DFT (r2SCAN) run on Hg6SSeTe4 (P3m1, #156), same cell size and shape as Cd6SSeTe4 finished: computed bandgap = 0.00 eV
hybrid DFT (HSE06) run on ScInAl2N4 (C2/m, #12), (001) biaxial strain, ε_∥ = +2%, ε_⊥ = 0 finished: computed bandgap = 3.11 eV
evGW@r2SCAN run on RbSc2Cl7 (Cmmm, #65), (001) biaxial strain, ε_∥ = +3%, ε_⊥ = 0 finished: computed bandgap = 6.67 eV
DFT-PBEsol run on K3Ag3P2 (R-3m, #166) finished: computed bandgap = 1.12 eV
hybrid DFT (HSE06) run on In2BiSbS6 (Pmn2_1, #31), ε_biax = +1.5% in the (100) plane finished: computed bandgap = 2.36 eV
hybrid DFT (HSE06) run on Mg2Si (Fm-3m, #225) finished: computed bandgap = 0.58 eV [observed: band gap 0.77 eV (antifluorite, 0 K, indirect)]
DFT (r2SCAN) run on Be2CuAlTe4 (I-42m, #121), under an applied pressure of 4.5 GPa finished: computed bandgap = 1.78 eV
hybrid DFT (HSE06) run on CrB3 (R-3m, #166), same cell size and shape as ReB3 finished: computed bandgap = 0.00 eV
hybrid DFT (HSE06) run on BaMgSnSe4 (P4/nbm, #125) finished: computed bandgap = 2.69 eV
hybrid DFT (HSE06) run on ZnTa2O6 (P42/mnm) finished: computed bandgap = 4.45 eV [observed: ZnTa2O6 (Pbcn): band gap 4.36 eV]
hybrid DFT (HSE06) run on MnAlSn (Pnma, #62) (remark: doubtful: the k-points may have missed a band edge, or a crossing of bands) finished: computed bandgap = 1.82 eV
DFT-PBEsol run on Fr3Cs3H2F4 (C2/m) finished: computed bandgap = 2.74 eV
rSCAN run on MgYAuGa (F-43m, #216) finished: computed bandgap = 0.00 eV
WC run on Mo2CrMn3 (R-3m, #166), ε_biax = +1% in the (0001) plane finished: computed bandgap = 0.00 eV
r2SCANh run on Cs2NaAlH6 (Fm-3m) finished: computed bandgap = 3.35 eV
hybrid DFT (HSE06) run on KCu4P3 (R-3m, #166) finished: computed bandgap = 0.00 eV
HSE06+D3 run on Zr3S2Se4 (R3, #146), +2% [0001] uniaxial strain finished: computed bandgap = 1.23 eV
HSEsol run on WTiSi2C4 (P3m1, #156) finished: computed bandgap = 0.00 eV
SG4 run on HfTaW4C4 (P2/m, #10) finished: computed bandgap = 0.00 eV
PBEsol+U run on Mg2GeSiP4 (I-4, #82) finished: computed bandgap = 1.29 eV
HSEsol run on 2H-MoTe2 (P63/mmc), +4.5% shear strain between [1-100] and [0001] finished: computed bandgap = 1.15 eV [observed: MoTe2 (P63/mmc): band gap 1.04 eV (unstrained, layered flake in photodetector)]
hybrid DFT (HSE06) run on VMoNi10 (P-1, #2) finished: computed bandgap = 0.00 eV
DFT (LDA) run on rock-salt ZrN (Fm-3m, #225), +2.4% [001] uniaxial strain, lateral dimensions fixed finished: computed bandgap = 0.00 eV [observed: unstrained ZrN (Fm-3m): band gap 0 eV (a metal, no gap)]
hybrid DFT (HSE06) run on VWO2 (R-3m, #166) finished: computed bandgap = 0.00 eV
DFT (LDA) run on IrAsSe (P213) finished: computed bandgap = 1.32 eV
HSE12 run on Sc4InAl (P-6m2, #187) finished: computed bandgap = 0.00 eV
WC run on ZnRhF6 (R-3, #148) finished: computed bandgap = 0.00 eV
r2SCAN+SOC run on Y6C3Se2S (C2/m, #12), under an applied pressure of 4.5 GPa finished: computed bandgap = 0.00 eV
DFT (LDA) run on wurtzite CdS (P63mc), -1.5% uniaxial strain along [1-100] finished: computed bandgap = 1.20 eV [observed: unstrained CdS (P63mc): band gap 2.42 eV]
DFT (LDA) run on Y3AlN (Pm-3m, #221) finished: computed bandgap = 0.00 eV
hybrid DFT (HSE06) run on Si3C (P6_3mc, #186), same cell size and shape as Ge3C finished: computed bandgap = 0.00 eV
hybrid DFT (HSE06) run on pyrite-type ZnO2 finished: computed bandgap = 4.39 eV [observed: ZnO2 (Pa-3): band gap 4.6 eV (nanostructure, optical absorption)]